Computed values

Within GFN1-xTB (tight binding), titanium dioxide (No. 154) (+2.4% biaxial strain in the (11-20) plane, other dimensions held) is found to have an energy relative to the unstrained cell of 8.080 meV/atom and a mean in-plane stress, positive in tension of 3.050 GPa. Within DFT (PBEsol), the barium zirconium tin oxide Ba$_{2}$ZrSnO$_{6}$ (No. 123) (+3% uniaxial strain along [001], other dimensions held) is found to have a mean distance to the nearest neighbour of 2.261 Å, a shortest distance from Zr to its first shell of neighbours of 2.083 Å and a longest distance from Zr to its first shell of neighbours of 2.144 Å. Mg$_{2}$TiSiO$_{6}$ (No. 146) (-3.6% uniaxial strain along [0001], other dimensions held) was studied in DFT (PBEsol), where its hole mass (harmonic mean over directions) equals 1.248 m_e, its energy relative to the unstrained cell equals 12.26 meV/atom and its uniaxial stress, positive in tension equals -11.19 GPa. A sheet of antimony trisulfide (on the lattice of Sb2Se3) was studied in r2SCAN meta-GGA, where its electron effective mass equals 0.17 electron masses. Within DFT (PBE), ordered ZnSn$_{0.5}$Ge$_{0.5}$O$_{3}$ (No. 146) (+1.5% biaxial strain in the (10-10) plane) is found to have a calculated band gap of 1.01 eV. Within PBE+D3(BJ), InGaSeTe (P3m1) is found to have a volume of 29.6 Å³ per atom. Within DFT (PBEsol), PbSrTa2O6 (P4/mmm) (+1.5% biaxial strain in the (110) plane) is found to have a volume of 13.2 Å³ per atom. ordered GaAs$_{0.25}$Sb$_{0.5}$P$_{0.25}$ (No. 6) was studied in DFT (PBE), where its shear modulus (Hill average) equals 33.26 GPa, its Young's modulus (Hill average) equals 82.55 GPa, its Poisson's ratio (Hill average) equals 0.241, its Vickers hardness (empirical estimate) equals 5.022 GPa, its longitudinal speed of sound in a polycrystal equals 4.415 km/s and its transverse speed of sound in a polycrystal equals 2.579 km/s. AsP$_{3}$ (No. 8) was studied in rVV10, where its volume equals 21.5 Å³ per atom. quartz-type germanium dioxide was studied in rigid-ion Morse (force field), where its volume equals 16.6 Å³ per atom. Experimentally, GeO2 (P3121) has a volume of 13.53 Å³/atom (diffraction). Within DFT (PBE), AuCu3-type LaPd$_{3}$ (-1% biaxial strain in the (001) plane) (remark: doubtful) is found to have a density of states within about 0.2 eV of the Fermi level of 0.251 states/eV per atom. Ca2HfZrO6 (Fm-3m) (at 3 GPa) was studied in MACE-MPA-0 (machine-learned potential), where its volume equals 13.9 Å³ per atom. the indium gallium cadmium oxide InGaCdO$_{4}$ (No. 160) was studied in RPBE, where its volume equals 13.8 Å³ per atom. Within DFT-LDA, ordered Hg$_{0.5}$Zn$_{0.5}$S (No. 156) (-1.6% biaxial strain in the (0001) plane) is found to have a volume of 21.2 Å³ per atom. Within HSE06+D3(BJ), GeHfO$_{4}$ (No. 164) (P3m1 order with 38% unlike pairs) is found to have a calculated band gap of 4.15 eV. ordered AlAs$_{0.5}$P$_{0.5}$ (No. 160) was studied in PBEsol+D3(BJ), where its volume equals 21.4 Å³ per atom.